DFT results

Compound, Symmetry, System, Method, Remark, Computed smallest direct gap [eV], lab value
wurtzite InN, No. 186, -, PBE0, -, 1.229, "band gap = 0.7 eV (wurtzite, 298 K, approximate)"
Pb2ZrTiO6, Pmm2, -1.5% uniaxial strain along [010], GGA-PBEsol, -, 2.280, -
YNbO4, No. 115, -, GW (G₀W₀@PBE), -, 3.213, "YNbO4 (monoclinic fergusonite, C2/c): band gap = 4.55 eV (powder, UV-vis diffuse reflectance)"
LiNbO3-type ZnSnO3, No. 161, -2% uniaxial strain along [11-20], PBE0@PBE, -, 3.799, unstrained ZnSnO3 (R3c): band gap = 3.4 eV
epsilon-FeSi, -, -, GGA-PBEsol, doubtful: the gap is so narrow that the bands may be crossed or inverted, 0.155, "smallest direct gap = 0.07 eV (cubic FeSi (B20), single crystal, 7 K, spectroscopic ellipsometry)"
hexagonal diamond (C), -, "+1.6% biaxial strain in the (0001) plane, other dimensions held", GW (G₀W₀@PBE), -, 6.382, "unstrained C (diamond, Fd-3m): smallest direct gap = 7.12 eV (onset of direct absorption, natural diamond, optical absorption)"
GaAl2N3, No. 8, Cm order with 44% unlike pairs, GGA-PBE, -, 3.385, "GaAl2N3 (alloy, P63mc): band gap = 4.87 eV (film, optical transmittance and reflectance)"
cubic perovskite PbTiO3, -, -, GGA-PBE, -, 1.671, -